First-principles data

crystal & symmetry & system & expt. & method & remark & result \\
\hline
cubic KCdF3 & Pm-3m & - & - & GW (G0W0 from PBE) & - & theoretical energy band gap 5.98 eV \\
MgGeO3 & P4mm & at 1.5 GPa & MgGeO3 (Pbca) at ambient pressure: optical gap 5.68 eV (polycrystal, 295 K, diffuse reflectance) & GW (G0W0 from LDA) & - & theoretical energy band gap 3.65 eV \\
TaNbRu5Co & Pmm2 & - & - & AM05 & - & V/N 13.8 Å3/atom \\
GeSiO4 & Cmmm & +2.4% uniaxial strain along [100], other dimensions held & - & r²SCAN & - & lowest zone-center optical phonon frequency (negative if imaginary) 204.9 cm⁻¹; average ε_∞ 3.647 \\
BCT-ZnO & - & - & ZnO (P63mc): band gap 3.4 eV (298 K) & rev-vdW-DF2 & - & theoretical minimum direct band gap 0.761 eV \\
BaCoOSe & Cmcm & - & - & PET-OMat-S (machine-learned potential) & - & lowest zone-center optical phonon frequency (negative if imaginary) -30.02 cm⁻¹ \\
BiInTa2Se8 & P2 & - & - & optB88-vdW & - & E_form -0.57 eV per atom \\
NiPt3Pd2Au2 & Fmm2 & +0.75% biaxial strain in the (010) plane & - & GGA-PBE & - & longest Ni–X distance (X = first-shell neighbor) 2.887 Å; strain perpendicular to the (010) plane -0.692 % \\
In2GaSe2S & Cm & +2.4% biaxial strain in the (100) plane & - & PBE+D3(BJ) & - & theoretical minimum direct band gap 0.576 eV \\
MgMnOS & Cm & - & - & GGA-PBE & - & E_form -1.37 eV per atom \\
antifluorite K2PtBr6 & - & - & - & TPSS & - & CBM effective mass 0.56 mₑ \\
WNbSe2Te2 & P3m1 & +1.6% biaxial strain in the (0001) plane, other dimensions held & - & rev-vdW-DF2 & - & average nearest-neighbor distance ⟨d_NN⟩ 2.673 Å; d_min(Se–first shell) 2.584 Å; longest Se–X distance (X = first-shell neighbor) 2.632 Å \\
cubic ReO3 & - & - & density 7.43 g/cm³ & GGA-PBE & doubtful & mass per unit volume 7.123 g cm⁻³; average nearest-neighbor distance ⟨d_NN⟩ 1.897 Å; mean distance between the rhenium site and the 6 closest atoms 1.897 Å \\
Si-II & - & - & - & LDA (VWN) & - & electronic density of states near the Fermi level (within about 0.2 eV) 0.354 states/eV per atom; average Fermi velocity 12.67 10⁵ m/s \\
Tl2FBr & P4/mmm & - & - & GGA-PBEsol & - & harmonic mean of the directional hole effective masses 0.297 mₑ; polycrystalline shear modulus in the Voigt-Reuss-Hill approximation 7.42 GPa; VRH-averaged elastic modulus E 20.16 GPa; C11 34.11 GPa; C12 26.29 GPa \\
ordered Ge0.75Si0.25 & P3m1 & - & - & MACE-MPA-0 (machine-learned potential) & - & lowest zone-center optical phonon frequency (negative if imaginary) 61.42 cm⁻¹ \\
SrY2CoO5 & Immm & -1.2% biaxial strain in the (001) plane & - & GGA-PBEsol & - & V/N 12.6 Å3/atom \\
LuGa2AlS6 & R3 & +3% biaxial strain in the (0001) plane & - & GGA-PBEsol & doubtful & E_strain 17.14 meV atom⁻¹ \\
Mg4TiSnO8 & F-43m & +1.5% shear strain between [110] and [001] & - & CHGNet 0.3.0 (machine-learned potential) & - & E_strain 0.411 meV atom⁻¹; shearing stress (τ) 0.797 GPa \\
ordered Sn0.5Si0.5O2 & P2 & +3% uniaxial strain along [100] & - & GGA-PBEsol & - & longest Si–X distance (X = first-shell neighbor) 1.651 Å; average transverse strain -1.175 % \\
BaTiTe3 & P63/mmc & -2% biaxial strain in the (0001) plane & - & GGA-PBE & - & V/N 31.5 Å3/atom \\
Na2PdAgF6 & Fm-3m & - & - & vdW-DF-cx & - & E_form -1.92 eV per atom \\
K3BaSe2I & P4/mmm & - & - & rev-vdW-DF2 & - & polycrystalline shear modulus in the Voigt-Reuss-Hill approximation 9.92 GPa; VRH-averaged elastic modulus E 25.28 GPa; C11 46.20 GPa; C12 6.64 GPa; C13 3.01 GPa \\
GaAlBP3 & P3m1 & - & - & r²SCAN & - & E_form -0.34 eV per atom \\
ordered Hf0.5Ti0.5O2 & I-4m2 & - & - & GGA-PBEsol & - & V/N 12.6 Å3/atom \\
BSbO4 & I41/amd & - & - & GGA-PBEsol & - & elastic Debye temperature θ_D 721.8 K \\
Li2TaO2 & P-3m1 & +1.5% shear strain between [010] and [100] & - & GGA-PBEsol & - & theoretical energy band gap 0.00 eV \\
La3TiAl2O9 & P4/mmm & - & - & GGA-PBE & - & total magnetic moment per atom 0.05 Bohr magnetons per atom \\
KMgLaMoO6 & F-43m & - & - & vdW-DF-cx & - & E_form -2.84 eV per atom \\
W3Ni2Al4 & C222 & at 5 GPa & - & GGA-PBE & - & electronic density of states near the Fermi level (within about 0.2 eV) 0.718 states/eV per atom \\
Ruddlesden-Popper Sr2TiO4 & I4/mmm & +2% biaxial strain in the (110) plane & unstrained Sr2TiO4 (I4/mmm): volume 13.58 Å³/atom (diffraction) & PW91 & - & V/N 14.3 Å3/atom \\
ordered Ga0.5Al0.5P0.5As0.5 & R3m & +0.5% biaxial strain in the (11-20) plane & - & GGA-PBEsol & doubtful & static dielectric constant κ 12.7 \\